Measurements on LiBr (Fm-3m) at ambient pressure find a transverse speed of sound of 2.072 km/s (isotropic speed) and a Debye temperature of 244 K (300 K, from elastic constants, elastic origin inferred). Measurements on LiBr (rock salt, Fm-3m) at ambient pressure find a longitudinal speed of sound of 3.613 km/s (300 K, Hill average of single-crystal elastic constants, ultrasonic pulse). B1 LiBr (at p = 5 GPa) was studied in PET-OMAD-S (machine-learned potential), where its longitudinal wave speed c_L in a polycrystal equals 4.626 km/s, its speed of sound (shear waves, polycrystal) equals 2.552 km/s and its θ_D from elastic constants equals 326.6 K.
In the lab, Au (Fm-3m) shows a longitudinal speed of sound of 3.24 km/s (polycrystal, 295 K), a transverse speed of sound of 1.2 km/s (approximate) and a Debye temperature of 165 K (fcc). Au was studied in EAM (force field), where its longitudinal wave speed c_L in a polycrystal equals 3.253 km/s, its speed of sound (shear waves, polycrystal) equals 1.196 km/s and its θ_D from elastic constants equals 157.2 K.
Within PBEsol, Ag3Mg2Li in P-3m1 is found to have a longitudinal wave speed c_L in a polycrystal of 3.986 km/s, a speed of sound (shear waves, polycrystal) of 2.012 km/s and a θ_D from elastic constants of 261.5 K.
Measurements on KCl (Fm-3m) find a longitudinal speed of sound of 4.09 km/s, a transverse speed of sound of 2.175 km/s (295 K, Voigt-Reuss-Hill average of measured elastic constants) and a Debye temperature of 235 K (calorimetric, limit T to 0 K). KCl was studied in LDA, where its longitudinal wave speed c_L in a polycrystal equals 4.275 km/s, its speed of sound (shear waves, polycrystal) equals 2.315 km/s and its θ_D from elastic constants equals 252.8 K.
HfSiC2 in P3m1 (-2.4% [1-100] uniaxial strain) was studied in PBEsol, where its longitudinal wave speed c_L in a polycrystal equals 5.852 km/s, its speed of sound (shear waves, polycrystal) equals 2.786 km/s and its θ_D from elastic constants equals 397.6 K.
ordered Ba0.75Sr0.25 in Fm-3m was studied in PBEsol, where its longitudinal wave speed c_L in a polycrystal equals 2.225 km/s, its speed of sound (shear waves, polycrystal) equals 1.294 km/s and its θ_D from elastic constants equals 111.5 K.
Experiment gives unstrained ZnO (P63mc) a longitudinal speed of sound of 6340 m/s, or 6.34 km/s. Experiment gives unstrained ZnO (wurtzite, P63mc) a transverse speed of sound of 2945 m/s and a Debye temperature of 419.1 K (298 K, from elastic constants, Hill average of single-crystal elastic constants, ultrasonic pulse). Within PBEsol, zincblende ZnO ((111)-plane biaxial strain: -2%) is found to have a longitudinal wave speed c_L in a polycrystal of 5.957 km/s, a speed of sound (shear waves, polycrystal) of 2.487 km/s and a θ_D from elastic constants of 370.8 K.
ScLaP2 in P4/mmm was studied in PBEsol, where its longitudinal wave speed c_L in a polycrystal equals 5.792 km/s, its speed of sound (shear waves, polycrystal) equals 3.371 km/s and its θ_D from elastic constants equals 392.9 K.
Measurements on GaP (F-43m) find a longitudinal speed of sound of 6.32 km/s (298 K), a transverse speed of sound of 3.75 km/s and a Debye temperature of 446 K (sphalerite). zinc-blende GaP in F-43m was studied in PET-OMAD-S (machine-learned potential), where its longitudinal wave speed c_L in a polycrystal equals 5.771 km/s, its speed of sound (shear waves, polycrystal) equals 3.291 km/s and its θ_D from elastic constants equals 400.5 K.
ordered Nb0.5Ta0.5Mo in Cmmm was studied in PBEsol, where its longitudinal wave speed c_L in a polycrystal equals 5.393 km/s, its speed of sound (shear waves, polycrystal) equals 2.611 km/s and its θ_D from elastic constants equals 344.5 K.
Experimentally, PbSe (Fm-3m) has a longitudinal speed of sound of 3200 m/s (300 K, ultrasonic pulse-echo), a transverse speed of sound of 1750 m/s (300 K, ultrasonic pulse-echo) and a Debye temperature of 153 K (rock salt, ceramic, calorimetric, low-temperature heat capacity). B1 PbSe was studied in PBEsol, where its longitudinal wave speed c_L in a polycrystal equals 3.334 km/s, its speed of sound (shear waves, polycrystal) equals 1.877 km/s and its θ_D from elastic constants equals 203.8 K.
In experiments on HfN (B1, Fm-3m) at ambient pressure, the Debye temperature is 421 K (calorimetric, computed per mole of metal atoms only, low-temperature specific heat). B1 HfN (at p = 6 GPa) was studied in PET-OMAD-S (machine-learned potential), where its longitudinal wave speed c_L in a polycrystal equals 5.787 km/s, its speed of sound (shear waves, polycrystal) equals 3.366 km/s and its θ_D from elastic constants equals 498.2 K.
Within PBEsol, rocksalt MgSe (+3.6% shear, axes [110] and [001]) is found to have a longitudinal wave speed c_L in a polycrystal of 5.412 km/s, a speed of sound (shear waves, polycrystal) of 3.232 km/s and a θ_D from elastic constants of 390.9 K.
B2 AlIr in Pm-3m was studied in PBEsol, where its longitudinal wave speed c_L in a polycrystal equals 5.308 km/s, its speed of sound (shear waves, polycrystal) equals 2.716 km/s and its θ_D from elastic constants equals 381.6 K.
Within PBEsol, Ga4AsN3 in P-43m is found to have a longitudinal wave speed c_L in a polycrystal of 6.260 km/s, a speed of sound (shear waves, polycrystal) of 3.493 km/s and a θ_D from elastic constants of 482.5 K.
As measured, LiF (Fm-3m) at ambient pressure has a longitudinal speed of sound of 7.323 km/s (isotropic speed) and a Debye temperature of 732 K (calorimetric, low-temperature specific heat). As measured, LiF (rock salt, Fm-3m) at ambient pressure has a transverse speed of sound of 4.285 km/s (297 K, adiabatic, Hill average from single-crystal constants, resonance). Within PET-OMAD-S (machine-learned potential), LiF in Fm-3m (at 5 GPa) is found to have a longitudinal wave speed c_L in a polycrystal of 7.681 km/s, a speed of sound (shear waves, polycrystal) of 4.622 km/s and a θ_D from elastic constants of 775.6 K.
In the lab, AlSb (F-43m) at ambient pressure shows a longitudinal speed of sound of 4.91 km/s, a transverse speed of sound of 2.84 km/s and a Debye temperature of 292 K (referred to 0 K). AlSb (at p = 4 GPa) was studied in PET-OMAD-S (machine-learned potential), where its longitudinal wave speed c_L in a polycrystal equals 4.768 km/s, its speed of sound (shear waves, polycrystal) equals 2.477 km/s and its θ_D from elastic constants equals 274.3 K.
In the lab, Cu3Au (ordered L1_2, Pm-3m) at ambient pressure shows a Debye temperature of 285 K (calorimetric). L12 Cu3Au in Pm-3m (at p = 8 GPa) was studied in PET-OMAD-S (machine-learned potential), where its longitudinal wave speed c_L in a polycrystal equals 4.641 km/s, its speed of sound (shear waves, polycrystal) equals 2.167 km/s and its θ_D from elastic constants equals 315.4 K.
Within PET-OMAD-S (machine-learned potential), BeTe in F-43m is found to have a longitudinal wave speed c_L in a polycrystal of 4.625 km/s, a speed of sound (shear waves, polycrystal) of 2.741 km/s and a θ_D from elastic constants of 322.0 K.
As measured, MgAl2O4 (Fd-3m) has a longitudinal speed of sound of 9.714 km/s (spinel, single crystal, 298 K, Hill average from single-crystal elastic constants, ultrasonic pulse), a transverse speed of sound of 5540 m/s, or 5.54 km/s (spinel, polycrystal) and a Debye temperature of 887 K (spinel, from elastic constants). MgAl2O4 spinel in Fd-3m was studied in PET-OMat-S (machine-learned potential), where its longitudinal wave speed c_L in a polycrystal equals 9.555 km/s, its speed of sound (shear waves, polycrystal) equals 5.431 km/s and its θ_D from elastic constants equals 841.6 K.
Within PBEsol, Zr4CN3 in Pm-3m is found to have a longitudinal wave speed c_L in a polycrystal of 8.225 km/s, a speed of sound (shear waves, polycrystal) of 4.849 km/s and a θ_D from elastic constants of 698.0 K.
Within PET-OMat-S (machine-learned potential), Li2NaP in Fm-3m is found to have a longitudinal wave speed c_L in a polycrystal of 6.360 km/s, a speed of sound (shear waves, polycrystal) of 3.788 km/s and a θ_D from elastic constants of 503.8 K.
Within PET-OMAD-S (machine-learned potential), L21 InCu2Y is found to have a longitudinal wave speed c_L in a polycrystal of 4.211 km/s, a speed of sound (shear waves, polycrystal) of 2.163 km/s and a θ_D from elastic constants of 277.9 K.
Within PET-OMAD-S (machine-learned potential), ordered AlSb0.75P0.25 in P-43m is found to have a longitudinal wave speed c_L in a polycrystal of 4.969 km/s, a speed of sound (shear waves, polycrystal) of 2.747 km/s and a θ_D from elastic constants of 304.9 K.
PdNiSc2 in Fm-3m was studied in PBEsol, where its longitudinal wave speed c_L in a polycrystal equals 5.305 km/s, its speed of sound (shear waves, polycrystal) equals 2.634 km/s and its θ_D from elastic constants equals 346.1 K.
SnCuAg in F-43m was studied in PET-OMat-S (machine-learned potential), where its longitudinal wave speed c_L in a polycrystal equals 3.587 km/s, its speed of sound (shear waves, polycrystal) equals 1.568 km/s and its θ_D from elastic constants equals 194.9 K.
When CaO (Fm-3m) is measured, the longitudinal speed of sound is 7.945 km/s (lime, polycrystal, 298 K, 98% dense, ultrasonic interferometry), the transverse speed of sound is 4.812 km/s (lime, polycrystal, 298 K, 98% dense, ultrasonic interferometry) and the Debye temperature is 648 K (from elastic constants at 80-270 K). Within PET-OMAD-S (machine-learned potential), CaO is found to have a longitudinal wave speed c_L in a polycrystal of 7.839 km/s, a speed of sound (shear waves, polycrystal) of 4.705 km/s and a θ_D from elastic constants of 650.2 K.
ZnSiN2 in R-3m (-1.5% [1-100] uniaxial strain) was studied in PBEsol, where its longitudinal wave speed c_L in a polycrystal equals 8.547 km/s, its speed of sound (shear waves, polycrystal) equals 4.674 km/s and its θ_D from elastic constants equals 761.7 K.
Within PBEsol, pyrite-type OsS2 in Pa-3 is found to have a longitudinal wave speed c_L in a polycrystal of 6.619 km/s, a speed of sound (shear waves, polycrystal) of 3.939 km/s and a θ_D from elastic constants of 530.0 K.
CoCuAl2 in Fm-3m was studied in PET-OMat-S (machine-learned potential), where its longitudinal wave speed c_L in a polycrystal equals 6.194 km/s, its speed of sound (shear waves, polycrystal) equals 3.221 km/s and its θ_D from elastic constants equals 463.6 K.
As measured, Ga2Au (Fm-3m) has a Debye temperature of 192 K (CaF2 type, calorimetric, from 1.4-4.2 K heat capacity, low-temperature calorimetry). Ga2Au in Fm-3m was studied in PET-OMAD-S (machine-learned potential), where its longitudinal wave speed c_L in a polycrystal equals 3.171 km/s, its speed of sound (shear waves, polycrystal) equals 1.085 km/s and its θ_D from elastic constants equals 138.3 K.
Within PET-OMAD-S (machine-learned potential), In2RhLi in Fm-3m is found to have a longitudinal wave speed c_L in a polycrystal of 4.176 km/s, a speed of sound (shear waves, polycrystal) of 2.112 km/s and a θ_D from elastic constants of 276.5 K.